{"compound": "tetragonal NbBiK2O6", "space_group": "No. 123", "system": "at the lattice parameters of K2TaNbO6", "method": "PBEsol", "mean distance to the nearest neighbour [Å]": 2.126, "mean distance from the Bi site to its 6 nearest neighbours [Å]": 2.014}
{"compound": "tetragonal ordered SnS0.2Te0.8", "space_group": "No. 139", "method": "PET-OMAD-S (machine-learned potential)", "bulk modulus [GPa]": 44}
{"compound": "TaIrS4", "space_group": "Pmn21", "method": "HSE06@PBE", "remark": "doubtful: the step to a band edge, which was taken from another method's bands, may not hold here", "theoretical smallest direct gap [eV]": 1.110}
{"compound": "antifluorite dimagnesium silicide", "method": "PBE+D3", "volume [Å³ per atom]": 21, "lab value": "volume = 21.22 Å³/atom (diffraction)"}
{"compound": "orthorhombic CuAuCsBr3", "space_group": "No. 40", "method": "HSE06+D3(BJ)", "theoretical smallest direct gap [eV]": 2.267}
{"compound": "orthorhombic ordered In0.5Ga0.25Al0.25As", "space_group": "No. 25", "method": "PBE", "remark": "doubtful: the gap is so narrow that the bands may be crossed or inverted", "theoretical band gap [eV]": 0.0}
{"compound": "hexagonal manganese monotelluride", "space_group": "No. 194", "system": "pressurized to 6 GPa", "method": "PBEsol", "net magnetic moment [μB per atom]": 0.0}
{"compound": "hexagonal MoNbTaP3", "space_group": "No. 174", "method": "PBEsol", "formation energy [eV per atom]": -0.9}
{"compound": "orthorhombic HfSi3O8", "space_group": "No. 21", "method": "HSE06", "theoretical band gap [eV]": 6.7}
{"compound": "Li2Ca4AgCd", "space_group": "R-3m", "method": "PBE", "density of states within about 0.2 eV of the Fermi level [states/eV per atom]": 0.909, "shear modulus (Hill average) [GPa]": 14.11, "Young's modulus (Hill average) [GPa]": 36.01, "elastic constant C11 [GPa]": 47.80, "elastic constant C12 [GPa]": 17.71, "elastic constant C13 [GPa]": 14.95}
{"compound": "monoclinic NiCo2Ru2Si10", "space_group": "No. 8", "system": "(001) plane strained biaxially by +3%", "method": "PBEsol", "lattice constant a [Å]": 12.15, "lattice constant b [Å]": 5.968, "lattice constant c [Å]": 8.246, "density [g/cm³]": 5.321, "mean distance to the nearest neighbour [Å]": 2.338, "shortest distance from Co to its first shell of neighbours [Å]": 2.317}
{"compound": "trigonal AlBN2", "space_group": "No. 156", "method": "PBE", "theoretical smallest direct gap [eV]": 4.908}
{"compound": "hexagonal KLaO2", "space_group": "No. 194", "system": "pressurized to 1.5 GPa", "method": "r²SCAN", "volume [Å³ per atom]": 22, "lab value": "KLaO2 (R-3m) at ambient pressure: volume = 18.49 Å³/atom (diffraction)"}
{"compound": "InScO3", "space_group": "R3c", "method": "PBEsol", "mean electron effective mass [electron masses]": 0.38}
{"compound": "wurtzite boron nitride", "system": "+3% strain applied along the [11-20] axis", "method": "GW (G0W0@PBE)", "theoretical band gap [eV]": 6.8, "lab value": "unstrained BN (hexagonal, P63/mmc): band gap = 5.97 eV (single crystal)"}
{"compound": "monoclinic ordered Ba0.5Ca0.5Sb2", "space_group": "No. 6", "method": "PET-OMAD-S (machine-learned potential)", "shear modulus (Hill average) [GPa]": 20.37, "Young's modulus (Hill average) [GPa]": 51.46}